* WMoSi4 (space group Cmme), +1% biaxial strain in the (010) plane: DFT (PBEsol) unit-cell parameter a 4.572 Å, b-axis lattice constant 7.800 Å, c-axis lattice parameter 9.143 Å, ρ 7.988 g cm⁻³, average nearest-neighbor distance ⟨dNN⟩ 2.587 Å, minimum first-shell distance around W 2.612 Å
* ordered GaP0.75As0.25 (space group #38), 1.5 GPa: DFT (PBE) electron band mass 0.11 m0
* C15 NbCo2: MACE-MPA-0 (machine-learned potential) V/N 12.8 Å³/atom; vs observed: volume = 12.95 Å³/atom (diffraction)
* inverse perovskite Ca3PbO, 1 GPa: PBE0 calculated energy band gap 1.11 eV
* HfTaSe4 (space group #10): DFT (PBE) DOS within ~0.2 eV of EF 0.346 states/eV per atom
* Sr2TiRuO6 (space group #123), uniaxial strain ∥ [100]: -1.5%: DFT (PBE) c-axis lattice parameter 3.902 Å, ρ 5.732 g cm⁻³, average nearest-neighbor distance ⟨dNN⟩ 2.116 Å, minimum first-shell distance around O 1.951 Å, maximum distance from O to its first-shell neighbors 1.994 Å, avg. transverse strain εT 0.417 %
* HfWSe4, sheet: PET-MAD-S 1.6 (machine-learned potential) formation enthalpy -0.86 eV per atom
* HfWTi3C5 (space group #160), ε_biax = -1.5% in the (0001) plane: DFT (PBE) DOS within ~0.2 eV of EF 0.214 states/eV per atom, strain energy Es 8.875 meV/atom, direction-averaged in-plane stress σip (positive for tension) -8.964 GPa
* ordered Sr0.5Ca0.5RuO3 (space group #121), uniaxial strain ∥ [110]: +3%: r²SCAN+D3(BJ) magnetic moment per atom 0.40 μB/atom
* Li3SrGaTe4 (space group P-43m): DFT (PBEsol) V/N 30.8 Å³/atom
* AgCu2Sn (space group #156): PW91 formation enthalpy 0.13 eV per atom
* TeMoO6 (space group #99): DFT-LDA (remark: doubtful: the gap is so narrow that the bands may be inverted) orientationally averaged effective hole mass (harmonic average) 1.483 m0
* 3C-gallium monophosphide: GW (G0W0@PBE) calculated energy band gap 2.22 eV; vs observed: band gap = 2.27 eV (zincblende, 300 K)
* ordered Hf0.5Ti0.5O2 (space group #7), uniaxial strain ∥ [100]: +1%: MACE-MPA-0+D3(BJ) (machine-learned potential) V/N 10.9 Å³/atom
* RhNiAl2 (space group #123): PET-OMat-S (machine-learned potential) frequency of the lowest Γ-point optical mode (negative values denote imaginary frequencies) 146.6 cm-1
* Na2SiO3 (space group Cmc21), +2% biaxial strain in the (010) plane: DFT (PBEsol) low-frequency dielectric constant 5.9
* Y2O2Te (space group I4/mmm): DFT (PBEsol) frequency of the lowest Γ-point optical mode (negative values denote imaginary frequencies) 72.32 cm-1, mean high-frequency relative permittivity 7.365, n∞ (orientational average) 2.714, ne − no -0.411
* YSc2AlN4 (space group I4/mmm): DFT (PBEsol) frequency of the lowest Γ-point optical mode (negative values denote imaginary frequencies) -222.5 cm-1
* LiRh3 (space group #44), ε_biax = -1.6% in the (100) plane: DFT (PBE) unit-cell parameter a 2.707 Å, b-axis lattice constant 8.513 Å, c-axis lattice parameter 4.605 Å, ρ 9.879 g cm⁻³, average nearest-neighbor distance ⟨dNN⟩ 2.577 Å, minimum first-shell distance around Rh 2.567 Å
* TiSi2O6 (space group #21), C222-ordered, unlike-pair fraction 33%: rigid-ion Morse (force field) ΔE relative to the C222 ordered structure (67% unlike pairs) 10.56 meV/atom
* LaRu2Ge2 (space group #139), ε_biax = -2% in the (110) plane: DFT (PBE) DOS within ~0.2 eV of EF 0.456 states/eV per atom, strain energy Es 11.51 meV/atom, direction-averaged in-plane stress σip (positive for tension) -4.963 GPa
* VMn3O8 (space group #166), uniaxial strain ∥ [11-20]: +0.75%: PBE+D3(BJ) V/N 11.0 Å³/atom
* PtAuHg2Ge2 (space group #166): DFT (PBE) formation enthalpy -0.04 eV per atom
* BeZnSeTe (space group #156): RPBE calculated energy band gap 1.20 eV
* ordered Hf0.25Zr0.5Ti0.25O2 (space group #111), 2.5 GPa: DFT (PBEsol) calculated Eg (direct) 3.441 eV
* hexagonal close-packed elemental ruthenium, ε_biax = +0.75% in the (0001) plane: EAM (force field) (remark: without LO-TO splitting) maximum zone-center phonon frequency (no LO-TO splitting) 328 cm-1
* ZrSn3S8 (space group P-3m1), on the lattice of ZrSn3Se8: hybrid DFT (HSE06) calculated Eg (direct) 1.723 eV
* ordered AlP0.5As0.5 (space group #160), ε_biax = +2.4% in the (0001) plane: PBE0 calculated Eg (direct) 3.205 eV
* ordered GaP0.2As0.8 (space group #8): DFT (PBEsol) calculated Eg (direct) 0.675 eV; vs observed: GaP0.2As0.8 (alloy, F-43m): band gap = 1.62 eV (300 K)
* Pt4Au3 (space group #160): DFT-LDA unit-cell parameter a 2.787 Å, c-axis lattice parameter 48.62 Å, ρ 20.88 g cm⁻³, average nearest-neighbor distance ⟨dNN⟩ 2.776 Å, minimum first-shell distance around Pt 2.760 Å, maximum distance from Pt to its first-shell neighbors 2.837 Å
* alpha-aluminium orthophosphate: DFT (r2SCAN) electron band mass 0.51 m0
* InGa5P6 (space group #8): DFT (PBE) V/N 21.8 Å³/atom